DFT results

When substitutional lead on the indium site (PbIn) in InN3Sc2 (#164) (1-in-6 replacement) is calculated with LDA, the calculated widest DOS gap near the Fermi level EF is 0.656 eV and the calculated occupied-unoccupied gap is 0.000 eV.
When Ga2S2Se (#9) is calculated with PBEsol, the cell length a is 11.31 angstrom, the unit-cell parameter b is 6.561 angstrom, the length of lattice vector c is 7.048 angstrom, the D_calc is 4.173 g/cc, the mean nearest-neighbour (NN) spacing is 2.337 angstrom and the β (conventional cell) is 120.7 °.
When a (001)-cut slab of CTa (approx. thickness 11 Å, Nb instead of the outermost Ta) is calculated with PBEsol, the density of states within about 0.2 eV of the Fermi energy is 0.326 states/eV per atom.
We ran PBEsol on W5Mo2 (C2/m) and found that its smallest interatomic separation is 2.722 angstrom.
We ran r2SCAN on C54 Ge2Ti(010) surface (10.7 Å thin film) and found that its density of states within about 0.2 eV of the Fermi energy is 0.469 states/eV per atom.
We ran PBEsol on Pb5SeTe4 (#166) (remark: doubtful) and found that its electron effective mass m* is 0.12 mₑ.
When Co2P (P-62m) is calculated with LDA, the density of states within about 0.4 eV of the Fermi energy is 1.051 states/eV per atom, the spin polarization around the Fermi energy is -49.30 % and the maximum spin magnetic moment on a single atom is 0.715 μ_B.
When GePd2Si(100) surface (#31) (3.5 Å thin film) is calculated with LDA, the work function Φ is 5.14 eV.
We ran PBE on beta-Ga2O3(100) surface (11.9 Å thin film) and found that its CBM depth below vacuum is 4.98 eV. In experiments on the (100) surface of Ga2O3 (C2/m), the electron affinity is 4 eV (single crystal, (100) face, photoemission spectroscopy).
When L10 PdPt (P4/mmm) is calculated with r2SCAN, the bulk elastic modulus is 232 GPa.
When MoO8Sn3 (#65) is calculated with vdW-DF2 (remark: doubtful), the enthalpy of formation is -1.75 eV/atom.
When S4Se2W3 (#8) is calculated with HSE06@PBE, the calculated band gap is 1.33 eV.
When rock-salt InN(001) surface (#225) (18.6 Å thin film) is calculated with LDA (remark: doubtful: it includes the strain energy of another functional's geometry), the surface energy σ is 1.11 J/m^2.
We ran PBEsol on InGaAl2Sb4 (I-42m) and found that its enthalpy of formation is -0.10 eV/atom.
When the (11-20) surface of Cs2O (R-3m) (10.7 Å film) is calculated with r2SCAN (remark: doubtful: it includes the strain energy of another functional's geometry), the surface energy σ is 0.21 J/m^2.
We ran rSCAN on substitutional phosphorus on the nitrogen site (PN) (site 2 of 2) in Al5N6Sc (#12) (1-in-18 replacement) (remark: doubtful: it includes the strain energy of another functional's geometry) and found that its substitutional energy is 5.68 eV.